Simulation summary

SrRh2SiGe (Fmm2), I4mm order / PBEsol+DMFT / largest lasting magnetic moment of any d shell in the paramagnetic regime: 0.029 μ_B / instantaneous d-shell moment (maximum over sites): 1.153 μ_B / quasiparticle mass enhancement: 1.042
cerium nitride (No. 225), -1% biaxial strain in the (111) plane / r²SCAN / average Fermi velocity: 2.409 10⁵ m/s / E$_{strain}$: 3.205 meV/atom / mean in-plane stress σ$_{∥}$ (positive = tensile): -2.850 GPa
TaNb6 (I4/mmm), +1.6% biaxial strain in the (001) plane / MACE-MPA-0 (machine-learned potential) / E$_{strain}$: 6.082 meV/atom / mean in-plane stress σ$_{∥}$ (positive = tensile): 3.176 GPa
ZrNiCoSi$_{2}$ (No. 22), on the lattice of CoPdZrSi2 / r²SCAN / mean nearest-neighbour (NN) spacing: 2.416 angstrom / ⟨d$_{NN}$⟩ (Ni site, 8-fold coordination): 2.496 angstrom
Hg$_{2}$Zn$_{3}$MgS$_{6}$ (No. 1) / GGA-PBEsol / effective mass of electrons: 0.14 m₀
HfTi7O16 (P1) / HSEsol / theoretical band-gap energy: 3.9 eV
NiCoCl$_{6}$ (No. 160) / BEEF-vdW / total magnetic moment per atom: 0.1 μB/atom
Bi3InTe6 (R3m) / PET-OMAD-S+D3(BJ) (machine-learned potential) / elastic constant C$_{44}$: 26.78 GPa / Poisson's ratio (Hill): 0.316
Ag$_{7}$Ge (No. 225), -0.5% biaxial strain in the (001) plane / vdW-DF2 / DOS within ~0.2 eV of E$_{F}$: 0.279 states/eV per atom
Cd$_{2}$Be$_{2}$Se$_{3}$Te (No. 5) / GGA-PBEsol / V/N: 23 Å³/atom
NbMoSe4 (Cmm2) / r2SCAN+rVV10 / DOS within ~0.2 eV of E$_{F}$: 0.544 states/eV per atom
InPdZrLi (No. 215) / mBEEF / V/N: 17 Å³/atom
Mg$_{3}$Ir$_{4}$Si (No. 139) / HSE06 / formation energy: -0.6 eV/atom
Ga$_{4}$AuAg$_{2}$Sr (No. 139), +3.6% uniaxial strain along [001] / r²SCAN / DOS within ~0.4 eV of E$_{F}$: 0.367 states/eV per atom / σ (uniaxial, tension positive): 1.446 GPa
In3AlP3As (Pmm2) / TASK / theoretical minimum direct band gap: 2.000 eV
NiPt$_{5}$ (No. 123), no spin / vdW-DF2 (remark: doubtful: it includes the strain energy of another functional's geometry) / E − E(FM start): 42.92 meV per Ni atom
Fe3Se4 (P63/m), on the lattice of Ti3Se4 / SCAN+rVV10 / DOS within ~0.4 eV of E$_{F}$: 0.765 states/eV per atom / spin polarization near the Fermi level: -6.20 % / maximum local spin moment: 2.781 μ_B [observed: Fe3Se4 (C2/m): ordered moment = 2.89 μB (for Fe, on one of the two iron sites, at 4.2 K, by neutron diffraction)]
MnMgF$_{6}$ (No. 225), spins up-down-up-down / PBEsol+U / total magnetic moment per atom: 0.0 μB/atom
AuCs$_{5}$O$_{2}$Te (No. 123), -1.5% uniaxial strain along [001] / GGA-PBEsol (remark: doubtful) / effective mass of electrons: 0.56 m₀
InPdNiSrSi (No. 28) / MACE-MPA-0 (machine-learned potential) (remark: without LO-TO splitting) / highest Γ-point phonon frequency: 281 1/cm
BiTaSrO$_{6}$ (No. 149) / GGA-PBEsol (remark: doubtful) / directionally averaged hole effective mass (harmonic mean): 5.200 m₀
InNi$_{4}$Pt (No. 187) / OFR2 / DOS within ~0.2 eV of E$_{F}$: 1.368 states/eV per atom / spin polarization near the Fermi level: -35.29 % / maximum local spin moment: 0.373 μ_B
C11b Cr2Al (I4/mmm), at 2 GPa / PET-OMat-S (machine-learned potential) / V/N: 12 Å³/atom
Nb5MoCo4 (P4/mmm), on the lattice of Nb5MoRu4 / r²SCAN (remark: doubtful: the cells may be in different spin or electronic states, so their differences needn't come from the stated change) / mean nearest-neighbour (NN) spacing: 2.743 angstrom / ⟨d$_{NN}$⟩ (Co site, 14-fold coordination): 2.924 angstrom
AlGa$_{4}$As$_{5}$ (No. 82) / LDA / polycrystalline longitudinal sound velocity: 5.136 km/s / transverse sound velocity v$_{t}$ of the polycrystalline aggregate: 2.984 km/s / θ$_{D}$ from elastic constants: 350.5 K
NbTaN$_{2}$ (No. 44), -2% biaxial strain in the (001) plane / vdW-DF2 / V/N: 11 Å³/atom
In$_{2}$BaO$_{4}$ (No. 166), +5.4% shear strain between [1-100] and [11-20] / HSE06+D3 / theoretical minimum direct band gap: 2.695 eV / E$_{strain}$: 3.024 meV/atom / shear stress σ$_{s}$: 1.056 GPa [observed: unstrained In2BaO4 (monoclinic, P21/c): band gap = 2.8 eV (powder, diffuse reflectance)]
C$_{4}$H$_{12}$Br$_{6}$O$_{4}$Ta$_{2}$ (No. 2), -4.5% biaxial strain in the (001) plane / rVV10 / theoretical minimum direct band gap: 2.364 eV
TiZr$_{2}$Se$_{3}$Te$_{3}$ (No. 156) / LDA / DOS within ~0.2 eV of E$_{F}$: 0.322 states/eV per atom
ZrSnPt3Se10 (P3m1) / GFN1-xTB (tight binding) (remark: doubtful: it relaxed to a cell whose proportions differ from the given one's by over 8%) / V/N: 20 Å³/atom
Co$_{7}$Ti (No. 187), -0.75% biaxial strain in the (0001) plane / r²SCAN (remark: doubtful) / V/N: 11 Å³/atom
C4H16Cl6N2Pt (Immm) / rVV10 / theoretical band-gap energy: 1.9 eV